crystal; space group; system; functional; cell volume per atom [Å³/atom]; lab value
1T-PdS2; P-3m1; -; r2SCAN+rVV10; 17.6; PdS2 (Pbca): volume 18.99 Å³/atom (diffraction)
Ni3 Pd2 Pt3 Si4; Pm; uniaxial strain ε = +1% along [001]; MACE-MPA-0 (machine-learned potential); 13.5; -
Co1 F10 Mg2 Sr2; C2/m; -; PBE+U; 12.9; -
I1 N1 Na1 Ti1; R3m; -; revPBE; 19.2; -
Hf1 O8 Zr3; P4̄m2; biaxial ε∥ = -1.6%, (001) plane; PBE; 11.1; -
cubic potassium hexafluorosilicate; -; uniaxial strain ε = -1.6% along [001]; PBE+D3; 14.9; unstrained K2SiF6 (Fm-3m): volume 14.99 Å³/atom (diffraction)
GaAl2N3; Cmc21; -; PBE; 11.0; -
Ga2 In1 N2 Sb1; Imm2; biaxial ε∥ = +2%, (001) plane; MACE-MPA-0 (machine-learned potential); 17.8; -
mercury(I) tellurite (Hg₂TeO₃); Pma2; -; MACE-MPA-0+D3(BJ) (machine-learned potential); 20.8; volume 19.69 Å³/atom (diffraction)
C54 TiSi2; Fddd; +1.2% uniaxial strain along [010]; PET-MAD-S 1.6 (machine-learned potential); 14.0; unstrained TiSi2 (Fddd): volume 14.14 Å³/atom (diffraction)
Al2NP; P3m1; -; PBE+D3(BJ); 14.9; -
Nb1 O8 Ti1 V2; C2/m; biaxial ε∥ = +0.5%, (010) plane; PET-OMat-S (machine-learned potential); 11.2; -
phosphorus (P); Cmce; under 2 GPa pressure; vdW-DF-C09; 16.9; P (Cmce) at ambient pressure: volume 19.03 Å³/atom (293 K, diffraction)
K4 S4 Sn1; P4̄3m; -; PBEsol; 29.8; -
Ag1 C1 Li1 O3; P1; ordered P1 structure with 50% unlike-atom pairs; PBEsol; 11.7; -
Ag1 Au2 La3 O6; C2/m; -; MACE-MPA-0 (machine-learned potential); 19.7; -
Cr1 F10 K1 Sc2; Pmma; -; PBE+U; 14.1; -
lanthanum titanium trioxide (LaTiO₃); P3m1; -; PBEsol; 12.8; LaTiO3 (Pm-3m): volume 12.05 Å³/atom (diffraction)
Ge1 Sb2 Se2 Te2; R3̄m; under 2 GPa pressure; MACE-MPA-0 (machine-learned potential); 26.2; -
Ge1 O4 Sn1; Cmmm; -; SevenNet-l3i5 (machine-learned potential); 11.2; -
Al3 As4 Ga1; P4̄3m; biaxial ε∥ = -1.5%, (111) plane; revPBE+D3(BJ); 21.8; -
Mo5 N6 W1; C2/m; uniaxial strain ε = +3% along [001]; r2SCAN; 10.2; -
PbSnSeTe; P4/mmm; -1.5% uniaxial strain along [100]; PBE; 31.4; -
Cl3 P3 Sb4; Cm; -; PBE; 29.7; -